When ordered GeS₀.₅Se₀.₅ (Pmn2₁) (under biaxial strain of -1.2% in the (010) plane) is calculated with rev-vdW-DF2, the lattice parameter a is 3.742 angstrom, the unit-cell parameter b is 10.86 angstrom, the length of lattice vector c is 4.302 angstrom, the crystallographic density Dx is 4.867 g cm⁻³, the average nearest-neighbor distance ⟨dNN⟩ is 2.510 angstrom and the min. Se–1NN distance is 2.573 angstrom.
We ran r2SCAN on Ga2Al3PSb4 (R3m) (+2% biaxial strain in the (0001) plane) and found that its lattice parameter a is 4.344 angstrom, its length of lattice vector c is 51.72 angstrom, its crystallographic density Dx is 4.352 g cm⁻³, its average nearest-neighbor distance ⟨dNN⟩ is 2.594 angstrom, its min. Ga–1NN distance is 2.651 angstrom and its maximum first-shell Ga–neighbour separation r_max is 2.661 angstrom.
We ran PBEsol on B₈CrMn (C2/m) and found that its lattice parameter a is 7.146 angstrom, its unit-cell parameter b is 2.878 angstrom, its length of lattice vector c is 7.136 angstrom, its crystallographic density Dx is 4.425 g cm⁻³, its average nearest-neighbor distance ⟨dNN⟩ is 1.786 angstrom and its β (conventional cell) is 98.53 degrees.
Experimentally, unstrained MnO2 (pyrolusite, P42/mnm) has a density of 5.233 g/cm³ (298 K, X-ray cell volume). We ran r2SCAN on manganese dioxide (MnO₂) (P4₂nm) (uniaxial strain ε = +1% along [110]) and found that its lattice parameter a is 4.412 angstrom, its length of lattice vector c is 2.848 angstrom, its crystallographic density Dx is 5.208 g cm⁻³, its average nearest-neighbor distance ⟨dNN⟩ is 1.862 angstrom, its min. Mn–1NN distance is 1.858 angstrom and its maximum first-shell Mn–neighbour separation r_max is 1.913 angstrom.
Experiment gives Ca2Nb2O7 (Fd-3m) a = 10.34 Å (diffraction). Experiment gives Ca2Nb2O7 (P21) a density of 4.39 g/cm³. When pyrochlore calcium pyroniobate is calculated with PBEsol, the lattice parameter a is 10.40 angstrom, the crystallographic density Dx is 4.459 g cm⁻³, the average nearest-neighbor distance ⟨dNN⟩ is 2.047 angstrom, the min. Ca–1NN distance is 2.252 angstrom and the maximum first-shell Ca–neighbour separation r_max is 2.252 angstrom.
When Ba2HfNbO6 (P4/mmm) is calculated with PBEsol, the lattice parameter a is 4.112 angstrom, the length of lattice vector c is 8.248 angstrom, the crystallographic density Dx is 7.645 g cm⁻³ and the average nearest-neighbor distance ⟨dNN⟩ is 2.217 angstrom.
When Ge₂PbSi (P4̄m2) (uniaxial strain ε = +0.5% along [110]) is calculated with PBEsol, the lattice parameter a is 4.154 angstrom, the length of lattice vector c is 6.006 angstrom, the crystallographic density Dx is 6.099 g cm⁻³, the average nearest-neighbor distance ⟨dNN⟩ is 2.510 angstrom, the min. Ge–1NN distance is 2.453 angstrom and the maximum first-shell Ge–neighbour separation r_max is 2.683 angstrom.
In experiments on PbSe (Fm-3m) at ambient pressure, the density is 8.15 g/cm³ (300 K). In experiments on PbSe (cubic, Fm-3m) at ambient pressure, a = 6.124 Å (299 K). When PbSe (Fm-3m) (at 4 GPa) is calculated with PBEsol, the lattice parameter a is 5.974 angstrom, the crystallographic density Dx is 8.917 g cm⁻³, the average nearest-neighbor distance ⟨dNN⟩ is 2.987 angstrom and the mean bond length between the Se site and its 6 nearest neighbours is 2.987 angstrom.
As measured, unstrained LiO2Ti (Fm-3m) has a density of 3.8 g/cm³ (powder, cubic, disordered Li and Ti). We ran PBEsol on layered LiO₂Ti (R3̄m) (uniaxial strain ε = +1.6% along [11̄00]) and found that its lattice parameter a is 2.909 angstrom, its length of lattice vector c is 14.78 angstrom, its crystallographic density Dx is 4.032 g cm⁻³, its average nearest-neighbor distance ⟨dNN⟩ is 2.055 angstrom, its min. O–1NN distance is 2.042 angstrom and its maximum first-shell O–neighbour separation r_max is 2.135 angstrom.
When AsNi₂O₆Sb (Cmcm) is calculated with PBE+U, the lattice parameter a is 7.908 angstrom, the unit-cell parameter b is 12.38 angstrom and the length of lattice vector c is 5.362 angstrom.
When CGe₂Si (Pmm2) is calculated with PBE, the lattice parameter a is 3.230 angstrom, the unit-cell parameter b is 3.793 angstrom, the length of lattice vector c is 5.335 angstrom, the crystallographic density Dx is 4.710 g cm⁻³ and the average nearest-neighbor distance ⟨dNN⟩ is 2.083 angstrom.
We ran r2SCAN on InAl3P2As2 (Pmm2) (-0.8% uniaxial strain along [100]) and found that its lattice parameter a is 3.973 angstrom, its unit-cell parameter b is 4.018 angstrom, its length of lattice vector c is 11.42 angstrom, its crystallographic density Dx is 3.714 g cm⁻³, its average nearest-neighbor distance ⟨dNN⟩ is 2.423 angstrom and its min. As–1NN distance is 2.443 angstrom.